Computed values

compound	space group	system	method	remark	result	measured
LaIr3	R-3m	-	hybrid DFT (HSE06)	-	length of lattice vector a 5.371 Å; lattice constant c 26.376 Å	a = 5.32, c = 26.34 Å (rhombohedral PuNi3 type, hexagonal setting, diffraction)
trigonal Pd3P2S8	No. 164	-	optB88-vdW	-	length of lattice vector a 6.920 Å; lattice constant c 7.342 Å	a = 6.836, c = 7.239 Å (trigonal, single crystal)
cubic CsSnCl3	No. 221	-	hybrid DFT (HSE06)	-	ΔHf -1.51 eV/atom	-
orthorhombic calcium gallium oxide (CaGa2O4)	No. 33	-	PBE+D3	-	static k value 12.6	CaGa2O4 (phase not stated): static permittivity = 10.6 (ceramic, microwave frequency, sintered at 1275 C)
tetragonal PtS	-	structure relaxed at the r²SCAN level	hybrid DFT (HSE06)	-	theoretical minimum direct band gap 1.76 eV	optical gap = 1.4 eV (at an unstated temperature, by diffuse reflectance)
orthorhombic europium fluoride (EuF3)	No. 62	-	BLYP	-	ΔHf -3.74 eV/atom	formation enthalpy = -1584 kJ/mol
monazite-type CePO4	-	-	hybrid DFT (HSE06)	-	ΔHf -3.18 eV/atom	formation enthalpy = -464.6 kcal/mol (monazite)
hauerite (MnS2)	No. 205	-	hybrid DFT (HSE06)	-	volume per atom 19.0 Å^3/atom	volume = 18.76 Å³/atom (diffraction)
orthorhombic rubidium copper zirconium sulfide (RbCuZrS3)	No. 63	-	DFT (r2SCAN)	-	ΔHf -1.50 eV/atom	-
B1 ZrN	-	-	revPBE	-	ΔHf -1.57 eV/atom	formation enthalpy = -1.89 eV/atom (298 K)
γ-TiAl	No. 123	-	revTPSS	-	Ti spin moment 0.00 μ_B	-
Heusler Pd2HfGa	-	-	DFT (r2SCAN)	-	ΔHf -0.75 eV/atom	-
Heusler Ni2ZrAl	-	-	DFT (LDA)	-	ΔHf -0.64 eV/atom	-
body-centered cubic Mo	-	-	OFR2	-	c33 491 GPa; c44 106 GPa; c66 106 GPa	C44 = 109 GPa (body-centered cubic, quoted earlier experiment)
ottemannite Sn2S3	No. 62	-	r2SCAN+rVV10	-	binding energy per atom relative to free atoms 3.76 eV/atom	-
ZrIr	Pm-3m	-	optB86b-vdW	-	magnetization M 0.00 μB/atom	-
coloradoite (HgTe)	-	-	DFT (r2SCAN)	without LO-TO splitting	highest-frequency Γ mode without LO–TO splitting 101 cm⁻¹	HgTe (zinc blende, F-43m): highest zone-centre phonon = 116 cm⁻¹ (film, 1.5 K, resonant Raman scattering)
hexagonal lead iron oxide (PbFe12O19)	No. 194	-	r2SCANh	-	Fe spin moment 3.95 μ_B; O spin moment 0.41 μ_B	-
spessartine (Mn3Al2Si3O12)	-	-	r2SCANh	in its own antiferromagnetic order	magnetization M 0.00 μB/atom	-
β-pyrochlore CsOs2O6	-	-	revPBE+D3	-	length of lattice vector a 10.222 Å	a = 10.149 Å (β-pyrochlore)
KOs2O6	Fd-3m	-	r2SCAN+D3	-	length of lattice vector a 10.066 Å	a = 10.09 Å (beta-pyrochlore)
bcc Cs	-	-	LAK	-	volume per atom 116.7 Å^3/atom	volume = 111.66 Å³/atom (78 K, diffraction)
hexagonal PtPb	-	-	DFT-PBE	-	volume per atom 23.1 Å^3/atom	volume = 21.49 Å³/atom (diffraction)
AuI	P42/ncm	-	r2SCANh	-	length of lattice vector a 4.462 Å; lattice constant c 14.156 Å	a = 4.36 Å (AuI type, tetragonal)